Gd2S3-type Y2O3 (space group No. 62) / r²SCAN / hydrostatic pressure coefficient of the energy gap -14.4 meV/GPa / theoretical derivative of the band gap with respect to ln V 2.20 eV / theoretical direct-gap volume deformation potential a_V 2.20 eV / modulus of hydrostatic compression 153 GPa [lab value: Y2O3 (C-type cubic bixbyite, Ia-3): bulk modulus 147 GPa (powder, high-pressure XRD)]
CaMnP4O12 (space group C2/c) / r2SCAN+U / hydrostatic pressure coefficient of the energy gap -92.2 meV/GPa / theoretical derivative of the band gap with respect to ln V 4.45 eV / d ln μ/d ln V of the magnetic moment μ 0.02 / modulus of hydrostatic compression 48.2 GPa
C9H10NO9Sm (space group P-1) / r2SCAN+rVV10 (remark: 4f levels left out) / hydrostatic pressure coefficient of the energy gap -125 meV/GPa / theoretical derivative of the band gap with respect to ln V 1.85 eV / theoretical direct-gap volume deformation potential a_V 1.94 eV / modulus of hydrostatic compression 14.8 GPa
tetragonal SrGaAlS4 (space group No. 125) / r²SCAN / hydrostatic pressure coefficient of the energy gap -4.0 meV/GPa / theoretical derivative of the band gap with respect to ln V 0.15 eV / theoretical direct-gap volume deformation potential a_V -0.42 eV / modulus of hydrostatic compression 37.5 GPa
PdZr2S4 (space group Cm) / r²SCAN / hydrostatic pressure coefficient of the energy gap -27.9 meV/GPa / theoretical derivative of the band gap with respect to ln V 1.75 eV / theoretical direct-gap volume deformation potential a_V 1.77 eV / modulus of hydrostatic compression 62.6 GPa
NbNiIn (space group F-43m) / r²SCAN / hydrostatic pressure coefficient of the energy gap -2.3 meV/GPa / theoretical derivative of the band gap with respect to ln V 0.34 eV / theoretical direct-gap volume deformation potential a_V 0.34 eV / modulus of hydrostatic compression 149 GPa
orthorhombic La3NSe3 (space group No. 62) / r2SCAN+rVV10 / hydrostatic pressure coefficient of the energy gap -82.3 meV/GPa / theoretical derivative of the band gap with respect to ln V 3.88 eV / theoretical direct-gap volume deformation potential a_V 3.88 eV / modulus of hydrostatic compression 47.1 GPa
delafossite CuScO2 (space group No. 166) / r²SCAN / hydrostatic pressure coefficient of the energy gap -3.9 meV/GPa / theoretical derivative of the band gap with respect to ln V 0.56 eV / theoretical direct-gap volume deformation potential a_V 0.56 eV / modulus of hydrostatic compression 143 GPa
orthorhombic As2S5 (space group No. 43) / r2SCAN+rVV10 / hydrostatic pressure coefficient of the energy gap -228 meV/GPa / theoretical derivative of the band gap with respect to ln V 2.17 eV / theoretical direct-gap volume deformation potential a_V 0.17 eV / modulus of hydrostatic compression 9.5 GPa
monoclinic ZnScMo3O8 (space group No. 9) / r2SCAN+U / hydrostatic pressure coefficient of the energy gap -2.2 meV/GPa / theoretical derivative of the band gap with respect to ln V 0.33 eV / theoretical direct-gap volume deformation potential a_V 0.27 eV / d ln μ/d ln V of the magnetic moment μ 0.45 / modulus of hydrostatic compression 148 GPa
CuTaO3 (space group C2/m) / r²SCAN / hydrostatic pressure coefficient of the energy gap 20.9 meV/GPa / theoretical derivative of the band gap with respect to ln V -0.92 eV / theoretical direct-gap volume deformation potential a_V -0.70 eV / modulus of hydrostatic compression 43.9 GPa
orthorhombic VF4 (space group No. 53) / r2SCAN+U+rVV10 / hydrostatic pressure coefficient of the energy gap -21.1 meV/GPa / theoretical derivative of the band gap with respect to ln V 0.41 eV / theoretical direct-gap volume deformation potential a_V 0.23 eV / d ln μ/d ln V of the magnetic moment μ 0.03 / modulus of hydrostatic compression 19.4 GPa
monoclinic CHKN4O (space group No. 14) / r2SCAN+rVV10 / hydrostatic pressure coefficient of the energy gap -27.8 meV/GPa / theoretical derivative of the band gap with respect to ln V 0.35 eV / theoretical direct-gap volume deformation potential a_V 0.35 eV / modulus of hydrostatic compression 12.6 GPa
monoclinic K3HS2O8 (space group No. 15) / r²SCAN / hydrostatic pressure coefficient of the energy gap 163 meV/GPa / theoretical derivative of the band gap with respect to ln V -4.71 eV / theoretical direct-gap volume deformation potential a_V -4.71 eV / modulus of hydrostatic compression 28.9 GPa
orthorhombic Nd3SbO7 (space group No. 63) / r²SCAN (remark: 4f levels left out) / hydrostatic pressure coefficient of the energy gap 33.3 meV/GPa / theoretical derivative of the band gap with respect to ln V -4.58 eV / theoretical direct-gap volume deformation potential a_V -4.64 eV / modulus of hydrostatic compression 137 GPa
monoclinic C2H3KS3 (space group No. 14) / r2SCAN+rVV10 / hydrostatic pressure coefficient of the energy gap -69.0 meV/GPa / theoretical derivative of the band gap with respect to ln V 0.82 eV / theoretical direct-gap volume deformation potential a_V 0.71 eV / modulus of hydrostatic compression 12.0 GPa
tetragonal SrCa2BiN (space group No. 123) / r2SCAN+rVV10 / hydrostatic pressure coefficient of the energy gap -9.8 meV/GPa / theoretical derivative of the band gap with respect to ln V 0.55 eV / theoretical direct-gap volume deformation potential a_V 0.55 eV / modulus of hydrostatic compression 56.5 GPa
orthorhombic CuP4N7 (space group No. 31) / r²SCAN / hydrostatic pressure coefficient of the energy gap 33.1 meV/GPa / theoretical derivative of the band gap with respect to ln V -4.48 eV / modulus of hydrostatic compression 135 GPa
triclinic NaZn2(SO3)2(OH)·H2O (space group No. 2) / r2SCAN+rVV10 / hydrostatic pressure coefficient of the energy gap 7.4 meV/GPa / theoretical derivative of the band gap with respect to ln V -0.36 eV / theoretical direct-gap volume deformation potential a_V -0.39 eV / modulus of hydrostatic compression 47.7 GPa
orthorhombic Cd2ZnS3 (space group No. 44) / r²SCAN / hydrostatic pressure coefficient of the energy gap 40.0 meV/GPa / theoretical derivative of the band gap with respect to ln V -2.63 eV / theoretical direct-gap volume deformation potential a_V -2.63 eV / modulus of hydrostatic compression 65.6 GPa
AlVF6 (space group R-3) / r2SCAN+U / hydrostatic pressure coefficient of the energy gap 24.5 meV/GPa / theoretical derivative of the band gap with respect to ln V -0.77 eV / theoretical direct-gap volume deformation potential a_V -0.20 eV / d ln μ/d ln V of the magnetic moment μ -0.01 / modulus of hydrostatic compression 31.4 GPa
K2CeMnO4 (space group P2/m) / r2SCAN+U / hydrostatic pressure coefficient of the energy gap -18.9 meV/GPa / theoretical derivative of the band gap with respect to ln V 1.57 eV / theoretical direct-gap volume deformation potential a_V 1.55 eV / d ln μ/d ln V of the magnetic moment μ 0.03 / modulus of hydrostatic compression 83.0 GPa
monoclinic SrGeO3 (space group No. 14) / r²SCAN / hydrostatic pressure coefficient of the energy gap 55.3 meV/GPa / theoretical derivative of the band gap with respect to ln V -3.37 eV / theoretical direct-gap volume deformation potential a_V -3.37 eV / modulus of hydrostatic compression 60.9 GPa [lab value: SrGeO3 (Pm-3m): bulk modulus 203 GPa (powder, synchrotron X-ray diffraction at 22-55 GPa)]
cubic NaMgCoH6 (space group No. 216) / r²SCAN / hydrostatic pressure coefficient of the energy gap 6.0 meV/GPa / theoretical derivative of the band gap with respect to ln V -0.35 eV / theoretical direct-gap volume deformation potential a_V -0.35 eV / modulus of hydrostatic compression 58.0 GPa
SrMnF6 (space group R-3) / r2SCAN+U / hydrostatic pressure coefficient of the energy gap -29.5 meV/GPa / theoretical derivative of the band gap with respect to ln V 0.48 eV / theoretical direct-gap volume deformation potential a_V 0.13 eV / d ln μ/d ln V of the magnetic moment μ 0.01 / modulus of hydrostatic compression 16.1 GPa
rhombohedral Ca2NF (space group No. 166) / r²SCAN / hydrostatic pressure coefficient of the energy gap 56.9 meV/GPa / theoretical derivative of the band gap with respect to ln V -4.18 eV / theoretical direct-gap volume deformation potential a_V -4.18 eV / modulus of hydrostatic compression 73.4 GPa
AgRhSe2 (space group R-3m) / r²SCAN / hydrostatic pressure coefficient of the energy gap -22.7 meV/GPa / theoretical derivative of the band gap with respect to ln V 1.74 eV / theoretical direct-gap volume deformation potential a_V 0.60 eV / modulus of hydrostatic compression 76.6 GPa
rhombohedral In7S10 (space group No. 155) / r2SCAN+rVV10 / hydrostatic pressure coefficient of the energy gap 5.1 meV/GPa / theoretical derivative of the band gap with respect to ln V -0.10 eV / theoretical direct-gap volume deformation potential a_V -0.11 eV / modulus of hydrostatic compression 20.5 GPa
monoclinic PrHo3S6 (space group No. 11) / r²SCAN (remark: 4f levels left out) / hydrostatic pressure coefficient of the energy gap -36.6 meV/GPa / theoretical derivative of the band gap with respect to ln V 2.87 eV / theoretical direct-gap volume deformation potential a_V 2.87 eV / modulus of hydrostatic compression 78.3 GPa
La2ZrSe5 (space group Pnma) / r2SCAN+rVV10 / hydrostatic pressure coefficient of the energy gap -8.0 meV/GPa / theoretical derivative of the band gap with respect to ln V 0.55 eV / theoretical direct-gap volume deformation potential a_V 0.55 eV / modulus of hydrostatic compression 68.2 GPa
natisite-type Li2TiGeO5 / r²SCAN / hydrostatic pressure coefficient of the energy gap 20.2 meV/GPa / theoretical derivative of the band gap with respect to ln V -1.91 eV / theoretical direct-gap volume deformation potential a_V -2.43 eV / modulus of hydrostatic compression 94.7 GPa
tetragonal CaTiN2 (space group No. 129) / r²SCAN / hydrostatic pressure coefficient of the energy gap -6.8 meV/GPa / theoretical derivative of the band gap with respect to ln V 0.96 eV / theoretical direct-gap volume deformation potential a_V 0.96 eV / modulus of hydrostatic compression 142 GPa